DFT results

* W2TiMoSe8 [Pmm2], +1.5% shear strain between [010] and [100]: rVV10 lowest optical phonon at the zone centre (negative if imaginary) 20.05 cm⁻¹
* Ba2O7Ta2 [#74]: vdW-DF2 calculated smallest direct gap 3.115 eV
* Ag2O6PV [#12], biaxially strained by +2% in the (010) plane: r2SCAN meta-GGA volume 12.6 Å³ per atom [lab value: unstrained Ag2O6PV (C2/m): volume = 12.33 Å³/atom (diffraction)]
* Al8NP7 [#115], under 3 GPa: HSE06 hybrid DFT calculated smallest direct gap 1.666 eV
* AsGa2InSb2 [#44]: GGA-PBEsol volume 28.4 Å³ per atom
* As2Ga2InSb [#8]: GGA-PBEsol energy of formation -0.16 eV per atom
* Al2CuIr [#187], at the lattice parameters of NiCuAl2: SOGGA11 (remark: doubtful) mean Fermi velocity 5.040 10⁵ m/s
* thortveitite (O7Sc2Si2) [#12], under uniaxial strain of +1% in the [001] direction: r2SCAN meta-GGA (remark: without LO-TO splitting) top optical phonon 1157 cm⁻¹